Simulation summary

Within PBE, orthorhombic MnCoPdNi (Pmm2, #25) is found to have a lattice constant a of 2.683 Å, a lattice constant b of 3.606 Å, a lattice constant c of 5.304 Å, a density of 9.028 g/cm³, a mean distance to the nearest neighbour of 2.499 Å and a shortest distance from Pd to its first shell of neighbours of 2.572 Å.
Within r2SCAN, tetragonal AlPO₄ (I-4, #82) (-2.25% (001) biaxial strain) is found to have a lattice constant a of 4.885 Å, a lattice constant c of 7.462 Å, a density of 2.275 g/cm³, a mean distance to the nearest neighbour of 1.563 Å, a shortest distance from P to its first shell of neighbours of 1.528 Å and a longest distance from P to its first shell of neighbours of 1.528 Å. Measurements on unstrained AlPO4 (I-4) find a = 4.85, c = 6.6 Å (diffraction). Measurements on unstrained AlPO4 (phase not stated) find a density of 2.59 g/cm³ (298 K, hexagonal).
Sr2NbZrO6 (P4/mmm) (at 5 GPa) was studied in PBEsol, where its lattice constant a equals 4.030 Å, its lattice constant c equals 8.076 Å, its density equals 5.766 g/cm³, its mean distance to the nearest neighbour equals 2.171 Å, its shortest distance from O to its first shell of neighbours equals 1.980 Å and its longest distance from O to its first shell of neighbours equals 2.058 Å.
orthorhombic ordered InTe₀.₅S₀.₅ (Ima2, #46) (pressurized to 1 GPa) was studied in PBEsol, where its lattice constant a equals 6.702 Å, its lattice constant b equals 7.993 Å, its lattice constant c equals 7.993 Å, its density equals 6.040 g/cm³ and its mean distance to the nearest neighbour equals 2.785 Å.
Within PBE+D3(BJ), rhombohedral BiSbTe₃ (R-3m, #166) (+1.5% uniaxial deformation along [1-100]) is found to have a lattice constant a of 4.375 Å, a lattice constant c of 59.71 Å, a density of 7.251 g/cm³, a mean distance to the nearest neighbour of 3.073 Å, a shortest distance from Sb to its first shell of neighbours of 3.019 Å and a longest distance from Sb to its first shell of neighbours of 3.168 Å.
Within PBE, trigonal Sc₂InGaO₆ (P-3m1, #164) is found to have a lattice constant a of 3.402 Å, a lattice constant c of 12.59 Å, a density of 4.873 g/cm³, a mean distance to the nearest neighbour of 2.086 Å, a shortest distance from In to its first shell of neighbours of 2.239 Å and a longest distance from In to its first shell of neighbours of 2.239 Å.
Within PBE+U, monoclinic Li₃Ni₂NbO₆ (C2/m, #12) is found to have a lattice constant a of 5.289 Å, a lattice constant b of 8.810 Å, a lattice constant c of 5.193 Å and a β of the conventional cell of 112.0 °.
Within r2SCAN, Ag3CuAl8 (C222) is found to have a lattice constant a of 5.134 Å, a lattice constant b of 8.669 Å, a lattice constant c of 8.964 Å, a density of 5.020 g/cm³, a mean distance to the nearest neighbour of 2.615 Å and a shortest distance from Ag to its first shell of neighbours of 2.567 Å.
Within r2SCAN, Cd3SeTe2 (P3m1) (-1% uniaxial strain along [0001]) is found to have a lattice constant a of 4.551 Å, a lattice constant c of 22.06 Å, a density of 5.635 g/cm³, a mean distance to the nearest neighbour of 2.744 Å, a shortest distance from Te to its first shell of neighbours of 2.809 Å and a longest distance from Te to its first shell of neighbours of 2.838 Å.
SrCa (P4/mmm) was studied in PBEsol, where its lattice constant a equals 4.045 Å, its lattice constant c equals 5.628 Å, its density equals 2.303 g/cm³ and its mean distance to the nearest neighbour equals 4.012 Å.
Within PBE, rhombohedral VNbCN (R3m, #160) is found to have a lattice constant a of 3.059 Å, a lattice constant c of 14.91 Å, a density of 7.004 g/cm³ and a mean distance to the nearest neighbour of 2.118 Å.
trigonal TiSnSe₄ (P3m1, #156) (+0.75% uniaxial deformation along [0001]) was studied in PBE+D3(BJ), where its lattice constant a equals 3.674 Å, its lattice constant c equals 12.14 Å, its density equals 5.644 g/cm³, its mean distance to the nearest neighbour equals 2.636 Å, its shortest distance from Ti to its first shell of neighbours equals 2.583 Å and its longest distance from Ti to its first shell of neighbours equals 2.591 Å.
cubic Si₃NbSe₈ (Pm-3m, #221) (pressurized to 4.5 GPa) was studied in PBEsol, where its lattice constant a equals 6.151 Å, its density equals 5.773 g/cm³, its mean distance to the nearest neighbour equals 2.650 Å and its mean distance from the Si site to its 8 nearest neighbours equals 2.670 Å.
Within PBE, tetragonal Li₂MnCoAs₂ (P-4m2, #115) (-1.2% (001) biaxial strain) (remark: doubtful) is found to have a lattice constant a of 3.771 Å, a lattice constant c of 6.314 Å, a density of 5.135 g/cm³, a mean distance to the nearest neighbour of 2.504 Å, a shortest distance from Co to its first shell of neighbours of 2.409 Å and a longest distance from Co to its first shell of neighbours of 2.838 Å.
TaW3S4Se4 (P3m1) (-1.5% uniaxial strain along [1-100]) was studied in PBE+D3(BJ), where its lattice constant a equals 3.219 Å, its lattice constant c equals 24.85 Å, its density equals 8.681 g/cm³, its mean distance to the nearest neighbour equals 2.464 Å, its shortest distance from Ta to its first shell of neighbours equals 2.444 Å and its longest distance from Ta to its first shell of neighbours equals 2.456 Å.
orthorhombic ordered TiCl₁.₅I₁.₅ (Amm2, #38) (-0.5% uniaxial deformation along [100]) was studied in PBE+D3(BJ), where its lattice constant a equals 5.888 Å, its lattice constant b equals 11.61 Å, its lattice constant c equals 6.886 Å, its density equals 4.111 g/cm³, its mean distance to the nearest neighbour equals 2.547 Å and its shortest distance from Ti to its first shell of neighbours equals 2.420 Å.
Within LDA, a 2D sheet of TaNI is found to have a lattice constant a of 3.319 Å, a mean distance to the nearest neighbour of 2.317 Å and a height between the outermost atoms of 8.087 Å.
BaAl2TiO6 (R32) (at 4.5 GPa) was studied in PBE, where its lattice constant a equals 5.301 Å, its lattice constant c equals 13.34 Å, its density equals 5.143 g/cm³, its mean distance to the nearest neighbour equals 1.931 Å and its mean distance from the Ti site to its 3 nearest neighbours equals 1.911 Å.
Within PBEsol, Cd4SiS6 (Cc) is found to have a lattice constant a of 12.31 Å, a lattice constant b of 7.035 Å, a lattice constant c of 12.32 Å, a density of 4.455 g/cm³, a mean distance to the nearest neighbour of 2.339 Å and a β of the conventional cell of 110.5 °. In the lab, it shows a = 12.31, b = 7.041, c = 12.336 Å (diffraction structure determination, on the paper's own axes) and a density of 4.446 g/cm³ (monoclinic, single crystal, X-ray density).
cristobalite-type BPO₄ was studied in PBE, where its lattice constant a equals 4.440 Å, its lattice constant c equals 6.711 Å, its density equals 2.656 g/cm³ and its mean distance to the nearest neighbour equals 1.485 Å. When it is measured, a = 4.338, c = 6.651 Å (tetragonal, hydrothermally grown) and the density is 2.81 g/cm³.
Within rev-vdW-DF2, monoclinic Sn₄AsF₄Cl (Cm, #8) (pressurized to 1.5 GPa) is found to have a lattice constant a of 9.222 Å, a lattice constant b of 7.502 Å, a lattice constant c of 5.747 Å, a density of 5.531 g/cm³, a mean distance to the nearest neighbour of 2.336 Å and a shortest distance from As to its first shell of neighbours of 2.703 Å.
Within LDA, rhombohedral La₂Ag₄InGa (R-3m, #166) is found to have a lattice constant a of 4.922 Å, a lattice constant c of 24.17 Å, a density of 8.781 g/cm³ and a mean distance to the nearest neighbour of 2.994 Å.
gahnite (ZnAl₂O₄) was studied in r2SCAN, where its lattice constant a equals 8.081 Å, its density equals 4.616 g/cm³ and its mean distance to the nearest neighbour equals 1.917 Å. In the lab, it shows a = 8.085 Å (gahnite, spinel, 299 K, X-ray diffraction) and a density of 4.61 g/cm³ (spinel, X-ray density).
Pd3Bi2Se2 (C2/m) was studied in PBEsol, where its lattice constant a equals 11.70 Å, its lattice constant b equals 8.398 Å, its lattice constant c equals 8.386 Å, its density equals 9.952 g/cm³, its mean distance to the nearest neighbour equals 2.562 Å and its β of the conventional cell equals 133.5 °. Experiment gives it a = 11.74, b = 8.434, c = 8.416 Å (monoclinic parkerite-type, single crystal, 296 K, single-crystal XRD, on the paper's own axes).